Compound & Symmetry & Case & experiment & Method & Remark & Result \\
\hline
Mo$_{2}$Pd$_{5}$Ir & Amm2 & +2.25% shear deformation between [100] and [001] & - & MS-B86bl & - & mean density of states in a window of roughly ±0.2 eV centred on E$_{F}$ 0.718 states/eV per atom; elastic strain energy 1.853 meV atom⁻¹; stress in shear 1.809 GPa \\
TiGeSi & F222 & - & - & LAK & - & mean density of states in a window of roughly ±0.2 eV centred on E$_{F}$ 0.345 states/eV per atom \\
CuAu$_{2}$ & C2/m & in the PdAu$_{2}$ lattice & - & DFT (PBEsol) & - & mean density of states in a window of roughly ±0.2 eV centred on E$_{F}$ 0.289 states/eV per atom \\
NiAlAs & F$\bar{4}$3m & - & - & DFT (PBEsol) & - & mean density of states in a window of roughly ±0.2 eV centred on E$_{F}$ 0.240 states/eV per atom; ⟨v$_{F}$⟩ 5.999 10⁵ m/s; G$_{Hill}$ 45.26 GPa; modulus of elasticity (Hill average) 121.5 GPa; single-crystal elastic constant C11 170.7 GPa; single-crystal elastic constant C12 106.4 GPa \\
V3W5 & P4/mmm & on the lattice of Ta3W5 & - & DFT-LDA & - & mean density of states in a window of roughly ±0.2 eV centred on E$_{F}$ 0.621 states/eV per atom \\
LaCuIn$_{2}$Si & Imm2 & - & - & r2SCAN meta-GGA & - & mean density of states in a window of roughly ±0.2 eV centred on E$_{F}$ 0.446 states/eV per atom \\
BaMn2Bi2 & P-3m1 & - & BaMn2Bi2 (ThCr2Si2-type, I4/mmm): ordered moment = 3.83 μB (single crystal, for Mn, 4 K, single-crystal neutron diffraction) & DFT-LDA & not the ground state & mean density of states in a window of roughly ±0.2 eV centred on E$_{F}$ 1.136 states/eV per atom; spin polarization near the Fermi level -58.09 %; maximum atom-resolved spin moment 3.981 μ_B \\
Ca2Mn4PbGe3 & Amm2 & on the lattice of Ba2Mn4PbGe3 & - & DFT (PBEsol) & doubtful & mean density of states in a window of roughly ±0.2 eV centred on E$_{F}$ 0.582 states/eV per atom \\
MgScPtRh & F$\bar{4}$3m & - & - & r2SCAN meta-GGA & doubtful: the average over energy may be far from the value at the Fermi level itself, and can even change the other way & mean density of states in a window of roughly ±0.2 eV centred on E$_{F}$ 0.452 states/eV per atom \\
CaLi$_{2}$Zn$_{2}$ & I4/mmm & in the CaCu$_{2}$Zn$_{2}$ lattice & - & DFT (PBEsol) & - & mean density of states in a window of roughly ±0.2 eV centred on E$_{F}$ 0.558 states/eV per atom \\
ThCr2Si2-type BaRu$_{2}$As$_{2}$ & I4/mmm & - & - & mBEEF & - & mean density of states in a window of roughly ±0.2 eV centred on E$_{F}$ 0.351 states/eV per atom \\
LaGaAsF & P4/nmm & - & - & optB88-vdW & - & mean density of states in a window of roughly ±0.2 eV centred on E$_{F}$ 0.481 states/eV per atom \\